Crystal, Symmetry, System, Theory, Result, measured
NaAg2Sb, Cmcm, -, DFT-r2SCAN, net spin moment 0.0 μ_B/atom, -
K2SiO3, Cmcm, -, "r²SCAN+rVV10, at 0 K, by one route", spontaneous electric polarisation (Ps) 0.0 μC/cm2, -
NaTi2N3, Cmc21, -, DFT-r2SCAN, calculated smallest valence-to-conduction band separation at the same k-point 2.31 eV, -
Sc2CF2, "P-3m1, trigonal", -, DFT-r2SCAN, low-frequency dielectric constant 23, -
SrAl2Te4, I422, -, r²SCAN+rVV10, hole effective mass in the heaviest direction 0.72 m₀; energy separation between the highest and second-highest valence bands at the VBM k-point 0.22 eV; closest approach in energy of the next band to the lowest conduction band in the vicinity of the CBM 1.49 eV; smallest separation ΔE_min to the next band for near-edge hole states 0.01 eV; electron Fermi surface complexity factor 1.0, -
SrHfSeS2, "Pnma, orthorhombic", -, r²SCAN+rVV10, theoretical density 5.76 g/cc; cohesive energy of the solid 5.54 eV atom⁻¹, -
Li2CdSnTe4, "I-4, tetragonal", -, r²SCAN+rVV10, net spin moment 0.0 μ_B/atom, -
SrAg2In, "Pmma, orthorhombic", -, PBEsol with the coupling to phonons, Sommerfeld coefficient 6.04 mJ/(mol K²), -
antifluorite K2O, -, -, "a calculation of effective masses (r²SCAN on HSE06's structure, without spin-orbit coupling)", mh* along the lightest direction 5.71 m₀; hole effective mass in the heaviest direction 5.71 m₀; energy separation between the highest and second-highest valence bands at the VBM k-point 0.00 eV; closest approach in energy of the next band to the lowest conduction band in the vicinity of the CBM 3.66 eV; smallest separation ΔE_min to the next band for near-edge hole states 0.00 eV, -
LiTlO2, "I4_1/amd, tetragonal", -, vdW-DF-cx, net spin moment 0.0 μ_B/atom, -
NaInS2, R-3m, temperature: 300, Boltzmann equation in PET-MAD (on a structure that the potential relaxed and DFT didn't), phonon MFP at 50% of cumulative κL at 300 K from the Boltzmann transport equation with an MLIP 13.5 nm, -
KNaCu2F6, "P2/m, monoclinic", -, DFT-r2SCAN, theoretical density 3.94 g/cc; energy above the lowest-energy combination of other phases 30 meV per atom; cohesive energy of the solid 3.82 eV atom⁻¹, -
AgScS2, "Fd-3m, cubic", -, "HSE06, on the structure from r²SCAN+rVV10, of the electrons alone, at long wavelengths", refractive index n (HSE06) 2.695; optical birefringence from the HSE06 hybrid functional 0.000, -
CaGa3, Pm-3m, "wavelength: 633, thickness: 10", DFT-PBEsol, C* (CIE L*C*h) 1; solar absorptivity of a planar surface 17 %; VLT of a 10 nm film 18 %; hyperbolic bandwidth 0.00 eV, -
Ag2Cd5In4Se12, "P2_1, monoclinic", -, DFT-HSE06, calculated smallest valence-to-conduction band separation at the same k-point 1.45 eV, -
ZrSiS, "P4/nmm, tetragonal", -, r²SCAN+rVV10, mean atomic volume 17 Å³ per atom, volume = 16.95 Å³/atom (diffraction)
LiCaCl3, "R3c, rhombohedral", -, DFT-r2SCAN, net spin moment 0.0 μ_B/atom, -
Li8AlN, "P3m1, trigonal", compare: mixture, RPBE against the same mixture, RPBE energy relative to the mixture of competing phases 41 meV per atom, -
Co3Ge4, "I4_122, tetragonal", -, DFT-r2SCAN, largest site-resolved magnetic moment 0.44 μB; μ0M 0.12 T; unsigned degree of spin polarisation at EF 95 %; energy of the lowest non-ferromagnetic order relative to the ferromagnetic state 19 meV per magnetic atom, -
Li4N3Cl3, "R-3m, rhombohedral", -, "PET-MAD, harmonic (on a structure that the potential relaxed and DFT didn't)", "minimum optical mode frequency at Γ from a machine-learning force field (MLFF, imaginary modes negative) -111 1/cm; ML-potential frequency of the top Gamma-point phonon excluding the LO shift 2237 1/cm; MLIP-predicted frequency of the softest cell-doubling mode (negative for an unstable mode) -97 1/cm; most negative phonon frequency (MLIP, 0 if no imaginary modes) -111 1/cm; upper limit of the phonon spectrum predicted by an ML potential 2270 1/cm", -
3R delafossite YCuO2, -, -, DFT-r2SCAN, E_form -2.6 eV atom⁻¹, -
CaAg2Tl, "Pmma, orthorhombic", -, DFT-r2SCAN, calculated Eg 0.0 eV, -
Li4Au2InSn, I-42d, -, DFT-r2SCAN, net spin moment 0.0 μ_B/atom, -
HgIn2TaSe2, P-6m2, -, r²SCAN+rVV10, minimum optical phonon frequency at q = 0 -8 1/cm; maximum phonon frequency ω_max at the Gamma point (no NAC) 291 1/cm, -